Task: estimate the GGA-PBEsol result for MgO2Sr in P4/mmm, #123 (remark: without LO-TO splitting).
Answer: highest-frequency Γ mode without LO–TO splitting 480 cm^-1

Task: estimate the PBE+D3(BJ) result for ordered InTe0.5Se0.5 in R3m, #160 (biaxial ε_∥ = -3%, (0001) plane) (remark: without LO-TO splitting).
Answer: highest-frequency Γ mode without LO–TO splitting 219 cm^-1

Q: What does GGA-PBE give for NaH in Fm-3m (+2% biaxial strain in the (001) plane, other dimensions held) (remark: without LO-TO splitting)?
A: The highest-frequency Γ mode without LO–TO splitting is 500 cm^-1.
Experiment gives unstrained NaH (Fm-3m) a highest zone-centre phonon of 500.3 cm⁻¹ (powder, zone-centre TO phonon).

Task: estimate the MACE-MPA-0 (machine-learned potential) result for O2PbSeZr in P4/mmm, #123 (remark: without LO-TO splitting).
Answer: highest-frequency Γ mode without LO–TO splitting 359 cm^-1

Task: estimate the LDA result for ordered AlP0.5As0.5 in R3m, #160 (remark: without LO-TO splitting).
Answer: highest-frequency Γ mode without LO–TO splitting 424 cm^-1

Q: What does PET-OMat-S (machine-learned potential) give for CsCl-type HgLi (+1.5% [110] uniaxial strain, lateral dimensions fixed) (remark: without LO-TO splitting)?
A: The highest-frequency Γ mode without LO–TO splitting is 244 cm^-1.

Q: What does PET-OMat-S (machine-learned potential) give for CdHgZnTe3 in P3m1 (remark: without LO-TO splitting)?
A: The highest-frequency Γ mode without LO–TO splitting is 166 cm^-1.

Q: What does GFN1-xTB (tight binding) give for GeSi3 in P-4m2 (-4.5% biaxial strain in the (001) plane, other dimensions held) (remark: without LO-TO splitting)?
A: The highest-frequency Γ mode without LO–TO splitting is 509 cm^-1.
In the lab, Si0.75Ge0.25 (diamond-type random alloy, Fd-3m) shows a highest zone-centre phonon of 502 cm⁻¹ (film, 300 K, Raman scattering).

Task: estimate the MACE-MPA-0 (machine-learned potential) result for MnZn3 in Pm-3m (remark: not the ground state; without LO-TO splitting).
Answer: highest-frequency Γ mode without LO–TO splitting 196 cm^-1

Task: estimate the GFN1-xTB (tight binding) result for Ga4PAs2Sb in R3m (remark: without LO-TO splitting).
Answer: highest-frequency Γ mode without LO–TO splitting 324 cm^-1

Q: What does MACE-MPA-0 (machine-learned potential) give for BiHf2LiO6 in Fm-3m, #225 (remark: without LO-TO splitting)?
A: The highest-frequency Γ mode without LO–TO splitting is 875 cm^-1.

Task: estimate the optB88-vdW result for cubic BiLi3 (remark: without LO-TO splitting).
Answer: highest-frequency Γ mode without LO–TO splitting 312 cm^-1

Q: What does SevenNet-l3i5 (machine-learned potential) give for Mn2Ni5Pt in P4/mmm, #123 (remark: without LO-TO splitting)?
A: The highest-frequency Γ mode without LO–TO splitting is 253 cm^-1.

Task: estimate the PET-MAD-S 1.6 (machine-learned potential) result for LaLiS8W2 in I-4, #82 (remark: without LO-TO splitting).
Answer: highest-frequency Γ mode without LO–TO splitting 471 cm^-1

Q: What does r²SCAN give for CrCuS2 in R3m, #160 (biaxial ε_∥ = +2%, (0001) plane) (remark: without LO-TO splitting)?
A: The highest-frequency Γ mode without LO–TO splitting is 399 cm^-1.

Q: What does vdW-DF-cx give for a sheet of TiSe2 (-3% biaxial strain in its plane) (remark: without LO-TO splitting)?
A: The highest-frequency Γ mode without LO–TO splitting is 316 cm^-1.

Q: What does GGA-PBEsol give for L21 Cu2InLu (at p = 10 GPa) (remark: without LO-TO splitting)?
A: The highest-frequency Γ mode without LO–TO splitting is 199 cm^-1.

Q: What does PET-OMAD-S (machine-learned potential) give for orthorhombic PtSi (remark: without LO-TO splitting)?
A: The highest-frequency Γ mode without LO–TO splitting is 415 cm^-1.

Q: What does GGA-PBEsol give for MgRu in P4/mmm, #123 (remark: without LO-TO splitting)?
A: The highest-frequency Γ mode without LO–TO splitting is 299 cm^-1.

Q: What does GGA-PBE give for L10 PdPt (biaxial ε_∥ = +0.75%, (001) plane) (remark: without LO-TO splitting)?
A: The highest-frequency Γ mode without LO–TO splitting is 199 cm^-1.

Task: estimate the EAM (force field) result for AgNi in R-3m, #166 (remark: without LO-TO splitting).
Answer: highest-frequency Γ mode without LO–TO splitting 225 cm^-1

Q: What does WC give for Mg2O4Zr in Fd-3m, #227 (remark: without LO-TO splitting)?
A: The highest-frequency Γ mode without LO–TO splitting is 759 cm^-1.

Task: estimate the GGA-PBEsol result for LiMgPtSn in F-43m, #216 (remark: without LO-TO splitting).
Answer: highest-frequency Γ mode without LO–TO splitting 346 cm^-1

Q: What does GGA-PBEsol give for Ge3Si in P3m1 (+1.2% biaxial strain in the (0001) plane) (remark: without LO-TO splitting)?
A: The highest-frequency Γ mode without LO–TO splitting is 387 cm^-1.